DFT results

Cr in Im-3m, (321) surface; r²SCAN; work function 4.10 eV; vs expt.: Cr (Im-3m): work function 4.5 eV
Mn3SnSb in C2/m, (110) surface; r²SCAN; work function 4.34 eV